DFT results

PtFe (C2/m) by PET-OMat-S (machine-learned potential) => enthalpy of formation -0.19 eV per atom [observed: PtFe (P4/mmm): formation enthalpy = -46 kJ/mol (high-temperature direct synthesis calorimetry)]
Ca3Ni3Cu5Sn4 (P6_3mc, No. 186) by DFT-PBE => enthalpy of formation -0.31 eV per atom